First-principles data

formula  symmetry  measured  method  remark  energy of formation [eV/atom]
IrRhTaZn  #119  -  LAK  -  -0.69
Hg₂Pb₃S₆Zn  #156  -  DFT-LDA  -  -0.36
Ru3Sn2Si  Cmmm  -  SevenNet-l3i5 (machine-learned potential)  doubtful: it relaxed to a cell whose proportions differ from the given one's by over 8%  -0.17
Al₄As₃GaSb₂  #160  -  LAK  doubtful: it includes the strain energy of another functional's geometry  -0.39
BiCuSrTe₃  #11  -  PET-OMat-S (machine-learned potential)  -  -0.65
GeSiV  #153  -  HSE06 hybrid DFT  -  -0.33
Ge₂Sc₂Te₇  #12  -  DFT (PBEsol)  -  -0.35
Ge₂Si₃Sn  #44  -  PET-OMat-S (machine-learned potential)  -  0.09
BiCuSn  #186  -  PET-OMAD-S (machine-learned potential)  -  0.08
InGaAs2O8  Immm  -  DFT (PBEsol)  -  -1.41
ReB2-type B₂Os  -  -  r2SCAN meta-GGA  -  -0.22
Sc6Li2CdGa3  Immm  -  PET-OMAD-S (machine-learned potential)  -  -0.40
TaMoN  P4/nmm  -  WC  -  -1.06
SrZn2SiAs  I4mm  -  r2SCAN meta-GGA  -  -0.44
AlInGa2O6  Cm  -  rVV10  -  -2.10
PtSeSO8  Cm  -  optB88-vdW  doubtful: it includes the strain energy of another functional's geometry  -0.78
CdPbSSe  #156  -  PET-OMAD-S (machine-learned potential)  -  -0.53
Ba₃NiO₄  #167  -  r2SCAN meta-GGA  -  -2.37
As₃Cd₂GePSi  #1  -  r2SCAN+D3(BJ)-ATM  -  -0.18
N₅W₃Zr₂  #187  -  PET-MAD-S 1.6 (machine-learned potential)  -  -0.85
Cd₄SSe₂Te  #65  -  r2SCAN meta-GGA  -  -0.59
CHfN₃Ta₃  #221  -  HSE06 hybrid DFT  -  -1.08
CuPd  #166  CuPd (Pm-3m): formation enthalpy = -25.3 kJ/mol  DFT (PBEsol)  -  -0.08
RbS3Br  R3m  -  MACE-MPA-0 (machine-learned potential)  -  -0.31
AlCuTa  #189  -  DFT-LDA  doubtful: it includes the strain energy of another functional's geometry  -0.09
MgTiZn2  Fm-3m  -  TPSS  -  -0.09
CsCa4As3  P4/mmm  -  MS0  -  -0.99
As₅GaSb₄  #8  -  r2SCAN+D4+SOC  doubtful: it includes the strain energy of another functional's geometry  0.00
ScIn2Al  I-4m2  -  AM05  -  -0.30
TaTi₅  #189  -  optB88-vdW  doubtful: it includes the strain energy of another functional's geometry  0.05
ZrMoSi2  Pmc21  -  r2SCAN+rVV10  -  -0.52
Ga₂S₃SeTl₂  #160  -  DFT-LDA  doubtful: it includes the strain energy of another functional's geometry  -0.38